1. ordered W0.5Mo0.5PBr in P-6m2: DFT (LDA) density of states within about 0.2 eV of the Fermi energy 0.960 states/eV per atom
2. GaAl7 in Cmmm: DFT-PBEsol (remark: doubtful: the k-mesh, or the interpolation on it, may be too coarse) unit cell dimension a 8.220 Å, c 2.804 Å, average nearest-neighbor distance 2.804 Å, shortest Al–X distance (X in the first shell) 2.804 Å, d_max from Al to its first coordination shell 2.886 Å
3. fluorite-type SnO2 in Fm-3m: DFT-PBE formation energy -1.32 eV/atom [observed: SnO2 (P42/mnm): formation enthalpy -138 kcal/mol, or -1.99 eV/atom (298 K)]
4. Nb2TiWO8 in Cm: SevenNet-0 (machine-learned potential) V/N 14.0 Å^3/atom
5. In6Se7 in P21/m, +2.4% biaxial strain in the (001) plane: r²SCANh (remark: doubtful) calculated energy gap 0.80 eV [observed: unstrained In6Se7 (P21/m): band gap 0.77 eV (20 K, microtransmittance)]
6. Ti3Ta3C4N2 in P4mm, +2.4% shear strain between [110] and [001]: DFT-PBE calculated energy gap 0.00 eV
7. Pt6Si5 in P21/m, -3% uniaxial strain along [010]: DFT-r2SCAN density of states within about 0.4 eV of the Fermi energy 0.143 states/eV per atom, ΔE vs. the undeformed cell 6.717 meV/atom, uniaxial stress (tension positive) -4.681 GPa
8. ordered Mg0.5Zn0.5La3 in P4/mmm: DFT-r2SCAN formation energy -0.06 eV/atom
9. ordered Ge0.5Si0.5O2 in Cmmm, on the lattice of SnSiO4: DFT-PBE (remark: doubtful) relative permittivity εr (electronic contribution, averaged over directions) 4.881
10. Fe4PtNi3 in P4/mmm: DFT-PBE calculated energy gap 0.00 eV
11. CrMoN2 in P-3m1, P-3m1 order with 25% unlike pairs: MACE-MPA-0 (machine-learned potential) (remark: doubtful: the cells may differ in a second way, such as a distortion that only some of them made, so their differences needn't come from the stated change) V/N 9.3 Å^3/atom
12. MoSeTe in P-3m1: HSE06@PBE calculated energy gap 0.81 eV
13. beta-moly disilicide: DFT-PBE shear modulus (VRH average) 149.6 GPa, polycrystalline Young's modulus (Hill) 361.5 GPa, second-order elastic constant C11 404.9 GPa, second-order elastic constant C12 72.87 GPa, second-order elastic constant C13 124.0 GPa, second-order elastic constant C33 414.5 GPa [observed: MoSi2 (I4/mmm): Young's modulus 407 GPa (ceramic, 5% porosity); MoSi2 (tetragonal, I4/mmm): shear modulus 166.5 GPa (sample density 6.041 g/cm3, about 97% dense)]
14. TiGeO4 in F-43m, at 4.5 GPa: DFT-r2SCAN V/N 21.8 Å^3/atom
15. AgCu3O8 in Amm2: PBE+D3 density of states within about 0.4 eV of the Fermi energy 0.493 states/eV per atom
16. Sr4Al2PN in Amm2, on the lattice of Sr4In2PN: DFT-r2SCAN (remark: doubtful: the average over energy may be far from the value at the Fermi level itself, and can even change the other way) density of states within about 0.2 eV of the Fermi energy 0.460 states/eV per atom
17. Fe2S3O12 in R-3, +2% biaxial strain in the (0001) plane, other dimensions held: MACE-MPA-0 (machine-learned potential) ΔE vs. the undeformed cell 3.271 meV/atom, mean in-plane stress σ∥ (positive = tensile) 1.879 GPa
18. ordered AlP0.5As0.5 in P3m1, +3.6% shear strain between [0001] and [1-100]: DFT-PBE (remark: doubtful) CBM effective mass 0.41 m0
19. HfNbO4 in P21/c: DFT-PBEsol V/N 12.0 Å^3/atom
20. VPtTe4 in P2/m, +3% biaxial strain in the (100) plane: PBE+D3(BJ) V/N 25.2 Å^3/atom
21. GaScN2 in P-4m2: DFT-PBE calculated Eg^dir 2.634 eV
22. Li2Co3BiO8 in R-3m: WC (remark: doubtful: it includes the strain energy of another functional's geometry) formation energy -1.31 eV/atom
23. K2PbGeO4 in C2: DFT (LDA) V/N 16.2 Å^3/atom
24. ZrWSe4 in P2/m: DFT (LDA) calculated energy gap 0.00 eV